Computed values

| Compound | Symmetry | Case | expt. | Method | Remark | Result |
|---|---|---|---|---|---|---|
| rutile SnO2 | P42/mnm | (100) surface, 11.9 Å film | - | GGA-PBEsol | - | specific surface energy 1.29 J/m2 |
| ordered In0.5Ga0.5Se | R3m, No. 160 | - | - | DFT-LDA | - | calculated smallest valence-to-conduction band gap at the same k-point 0.147 eV |
| beta-silicon nitride (0001) surface | - | 5.9 Å film | Si3N4 (amorphous): electron affinity = 2.1 eV | HSE06@PBE | - | CBM depth below vacuum 3.41 eV |
| diamond (carbon) | - | (111)-oriented surface, 10.3 Å film, hydrogen-capped | bulk C (diamond, Fd-3m): band gap = 5.5 eV (300 K) | HSE06@PBE | - | calculated VBM–CBM gap 3.45 eV |
| CoNiSbI (11-20) surface | P3m1, No. 156 | 5.9 Å film | - | GGA-PBE | doubtful: it includes the strain energy of another functional's geometry | specific surface energy 0.54 J/m2 |
| MgCePd intermetallic | P-62m, No. 189 | - | - | r²SCAN | - | electronic DOS in a window of about ±0.4 eV centered on the Fermi energy 1.572 states/eV per atom; spin polarisation of the electronic states near the Fermi level 52.27 %; maximum site-projected spin moment 0.883 Bohr magnetons |
| D023 hafnium trialuminide | - | - | - | DFT-LDA | - | electronic DOS in a window of about ±0.4 eV centered on the Fermi energy 0.287 states/eV per atom |
| NbWS4 (niobium tungsten sulfide) | - | two-dimensional (2D) nanosheet | - | r²SCAN | - | work function 6.05 eV |
| NaLi3F4 | Pm-3m | - | - | r²SCAN | - | total (electronic + ionic) dielectric constant 19.4 |
| beta-LiAl | Fd-3m | Cu substituting for Li, 1 in 16 | - | r2SCAN+D4 | - | substitutional energy 0.59 eV |
| GaSc2Al3N6 (gallium scandium aluminum nitride) | Amm2, No. 38 | O on the N site (site 1 of 6), 1 in 12 | - | GGA-PBEsol | - | lattice parameter a 4.266 angstrom; cell length b 4.319 angstrom; lattice constant c 12.54 angstrom; mean dopant–neighbour distance over the 6 closest atoms 2.196 angstrom; relative variation of the volume per atom 0.475 % |
| defect chalcopyrite zinc aluminum selenide | - | Cd on the Al site (site 1 of 2), 1 in 10 | - | WC | doubtful: it includes the strain energy of another functional's geometry | substitutional energy 2.11 eV |
| Nb4FeSe8 (niobium iron selenide) | C2/m, No. 12 | - | - | GGA-PBE | - | electronic DOS in a window of about ±0.4 eV centered on the Fermi energy 0.506 states/eV per atom |
| NiAl3 | Pnma | - | a = 6.61 Å (ε, oP16, on the paper's own axes), density = 3.95 g/cm³ (ε) | GGA-PBEsol | - | lattice parameter a 6.565 angstrom; cell length b 7.319 angstrom; lattice constant c 4.783 angstrom; volumetric mass density 4.036 g/cc; avg. NN distance rNN 2.429 angstrom; minimum nearest-neighbour distance 2.427 angstrom |
| Ni4AgCuSn2 | P4/mmm | Sb substituting for Sn (14-fold site), 25% Sb | - | GGA-PBE | doubtful | lattice parameter a 4.274 angstrom; lattice constant c 6.214 angstrom |
| Zn6S5Te | P3m1, No. 156 | - | - | HSE06@PBE | - | calculated largest energy gap near the Fermi level 0.937 eV; calculated E_gap (HOMO-LUMO) 0.937 eV |
| CaFCl (11-20) surface | P63/mmc, No. 194 | 3.9 Å film | - | PBE+D3(BJ) | - | ionization potential (IP) 8.08 eV |
| SnSiO4 | I41/amd | (110) surface, 7.0 Å film | - | revPBE+D3(BJ) | - | ionization potential (IP) 7.88 eV |
| SrPtAs (strontium platinum arsenide) | P63/mmc, No. 194 | - | - | PW91 | - | electronic DOS in a window of about ±0.4 eV centered on the Fermi energy 0.550 states/eV per atom |
| ordered Mg0.5Zn0.5Te (11-20) surface | R3m, No. 160 | 6.6 Å film | - | GGA-PBEsol | - | calculated VBM–CBM gap 1.81 eV |
| lautite (CuAsS) | - | - | volume = 19.37 Å³/atom (diffraction) | revPBE+D3(BJ) | - | volume 18.7 Å3/atom |
| TiNbO4 (titanium niobium oxide) | I-4m2, No. 119 | (100)-oriented surface, 5.9 Å film | - | r²SCAN | - | work function 3.44 eV |
| ordered In0.75Ga0.25Se | P3m1, No. 156 | P on the Se site (site 1 of 4), 1 in 16 | - | PBEsol+D3 | doubtful | net magnetic moment of the simulation cell (spin only) 0.454 Bohr magnetons; maximum site-projected spin moment 0.078 Bohr magnetons |
| bismuth telluride (Bi2Te3) | R-3m, No. 166 | two-dimensional (2D) nanosheet, 1 layer | Bi2Te3 (R-3m): band gap = 0.1 eV (film, 2 layers, Scanning tunnelling spectroscopy) | AM05 | - | calculated VBM–CBM gap 1.06 eV |